Computed values

Compound & Space group & System & Functional & Remark & Result & experiment \\
\hline
HfTa3Ga2 & P4/mmm, no. 123 & - & DFT-r2SCAN & - & density 13.63 g cm⁻³; energy relative to competing phases 111 meV per atom; atomisation energy per atom 6.25 eV atom⁻¹; Fermi-level density of states 0.37 per eV per atom & - \\
Nd2PdO4 & Cmce, no. 64 & gap: HSE06, wavelength: 589, thickness: 500 & r²SCAN with independent particles and HSE06's gap, at long wavelengths & - & n(0) (IPA) 2.42; Δn(ω→0) in the IPA 0.504 & - \\
TlMgCl3 & Pnma, no. 62 & - & r²SCAN+rVV10 & - & atomic volume 24.1 Å³/atom & - \\
Ni2B & I4/mcm & - & DFT-r2SCAN & - & bulk modulus B0 277 GPa & bulk modulus 236.8 GPa (powder, high-pressure X-ray diffraction) \\
Nb5Se2 & I4/mmm & - & r²SCAN+rVV10 & - & ΔEf -0.53 eV atom⁻¹ & - \\
SbTeSe4 & P2/m, no. 10 & - & DFT-PBEsol & - & density 6.00 g cm⁻³; energy relative to competing phases 33 meV per atom; Fermi-level density of states 0.34 per eV per atom & - \\
HfNbO4 & I4_1md, no. 109 & zinc interstitial (Zn_i) & DFT-r2SCAN & with one Nb atom pushed out of its site & insertion voltage V_ins (one Zn atom added) -1.24 V; volume change on inserting one Zn atom 5.2 Å³ & - \\
L10 PdZn & - & (112) surface plane & r²SCAN+rVV10 & - & E_vac − EF 4.56 eV & - \\
Cd3Se2S & Cc, no. 9 & - & DFT-HSE06 & - & calculated smallest direct band-gap energy Eg,dir 1.69 eV & - \\
Pb18TiGeO22 & I4, no. 79 & - & HSE06+D3 & - & atomic volume 17.7 Å³/atom & - \\
LaNbSi & P4/nmm, no. 129 & (001) surface plane & DFT-r2SCAN & - & E_surf 0.45 J m-2 & - \\
Ca2MoO4 & Pbca, no. 61 & - & r²SCAN+U+rVV10 & - & shear modulus of elasticity 58 GPa; elastic modulus 153 GPa & - \\
AlSe & R-3m & - & rev-vdW-DF2 & - & total magnetic moment per atom 0.00 Bohr magnetons per atom & - \\
barite-type BaBeF4 & - & - & DFT-HSE06 & - & calculated E_gap 10.05 eV & - \\
Fe2Ir & Cmcm, no. 63 & neutral iridium-site vacancy (VIr), under iridium-rich conditions & DFT-r2SCAN & - & defect formation enthalpy ΔHf 1.93 eV & - \\
PtSbTe & P2_13, no. 198 & - & r²SCAN+rVV10 & with spin-orbit coupling & energy relative to competing phases 59 meV per atom & - \\
orthorhombic perovskite LaScO3 & - & - & DFT-r2SCAN & - & elongation of the equilibrium crystal habit 1.023; Wulff shape flatness 1.02; percentage area of the main crystallographic form in the equilibrium habit 59 %; mean specific surface energy of the Wulff polyhedron 1.28 J m-2; formation energy of a 5-nanometer particle -3.696 eV atom⁻¹; sphericity of the Wulff shape 0.93 & - \\
YZr3N4 & Pm-3m, no. 221 & (100) surface plane & DFT-r2SCAN & on the ZrN side of (100), with the saddle 0.61 eV below the gas & r2SCAN E_act for surface dissociation of H2O (gas-phase initial state) 0.00 eV & - \\
MgAl6O10 & Cm & interstitial K & DFT-r2SCAN & - & volume change on inserting one K atom 22.8 Å³; ΔM_tot of the cell on adding one K atom 0.00 Bohr magnetons & - \\
La2MgNiO6 & R-3, no. 148 & - & DFT-HSE06 & - & total magnetic moment per atom 0.00 Bohr magnetons per atom & - \\
CoPt8 & I4/mmm, no. 139 & (301) surface plane & BEEF-vdW, on RPBE's structures & - & ΔE_ads of H* (DFT, BEEF-vdW) -0.27 eV; ΔE_ads of S* (DFT, BEEF-vdW) -1.64 eV; hydrogen adsorption energy minus sulfur adsorption energy with the BEEF-vdW functional 1.37 eV & - \\
Ag8Al7BO16 & P-3m1, no. 164 & - & DFT-HSE06 & - & calculated electronic band gap Eg with SOC included 2.60 eV; density 6.38 g cm⁻³; energy relative to competing phases 138 meV per atom & - \\
Bi3O2S3 & I4/mmm, no. 139 & - & r²SCAN+rVV10 & - & density 7.62 g cm⁻³; energy relative to competing phases 30 meV per atom; atomisation energy per atom 3.63 eV atom⁻¹ & - \\
SrCa3Sn4O12 & Pm, no. 6 & - & DFT-r2SCAN & - & atomic volume 12.6 Å³/atom & - \\